DFT results

Crystal & Space group & Case & Method & Largest atomic spin magnetic moment [μB] & observed \\
\hline
Gd2CrO6 & I-42m & - & HSE06 & 6.845 & - \\
Mn2CrS6 (manganese chromium sulfide) & No. 12 & - & HSE06 & 3.434 & - \\
RbKNaCuF6 & No. 216 & - & HSEsol & 1.207 & - \\
FeO (iron oxide) & No. 186 & using the CoO cell parameters & HSE06 & 3.695 & FeO (Fm-3m): ordered moment = 4.03 μB (for Fe, for the composition Fe₀.₉₉O, at 8 K, by neutron diffraction, on a powder) \\